InO4W [P-3m1] (under biaxial strain of -2% in the (10-10) plane) was studied in DFT (PBEsol) (remark: doubtful), where its reciprocal of the direction-averaged inverse hole effective mass equals 2.362 m₀.
Within MACE-MPA-0 (machine-learned potential), Sr2GeS3 [C2/c] is found to have an enthalpy of formation of -1.47 eV/atom.
Within hybrid DFT (HSE06), Te4Ti3 [P6_3/m] is found to have a D(E) averaged from about 0.4 eV below to about 0.4 eV above EF of 0.435 states/eV per atom.
Within r2SCAN+D3(BJ), BiOS2Sb [P4/nmm] is found to have an average electron effective mass of 0.11 m₀.
ilmenite NiTiO3 [R-3] was studied in LDA+U (remark: not the ground state), where its largest atomic spin magnetic moment equals 1.710 μ_B. In the lab, NiTiO3 (R-3) shows an ordered moment of 2.2 μB (trigonal, for Ni, 4.2 K).
Ar (argon) [Im-3m] (at 2 gigapascals) was studied in optB86b-vdW, where its V/N equals 29.2 A^3/atom.
Within PET-MAD-S 1.6 (machine-learned potential), AgAs4AuLi2 [P1] is found to have an incompressibility of 39 GPa.
Within DFT (PBEsol), BiSb3Y4 [Cmmm] is found to have a D(E) averaged from about 0.2 eV below to about 0.2 eV above EF of 0.150 states/eV per atom.
Within r2SCAN+D3(BJ), C5H6O2 [P2_1/c] (at 4.5 gigapascals) is found to have a V/N of 7.1 A^3/atom. When C5H6O2 (P21/c) at ambient pressure is measured, the volume is 9.14 Å³/atom (163 K, diffraction).
Ruddlesden-Popper distrontium stannate [I4/mmm] (uniaxial strain ∥ [110]: -3%, transverse dimensions constant) was studied in hybrid DFT (HSE06), where its average distance from each atom to its closest neighbor equals 2.129 angstrom, its minimum first-shell distance around Sn equals 2.000 angstrom and its maximum distance from Sn to its first-shell neighbors equals 2.061 angstrom.
Within hybrid DFT (HSE06), TiSiO4 (titanium orthosilicate) [P2_1] is found to have an avg. NN distance at the Ti site (4 neighbors) of 1.798 angstrom.
GePb3S2Se2 [Cmmm] was studied in RPA@r2SCAN, where its enthalpy of formation equals -0.50 eV/atom.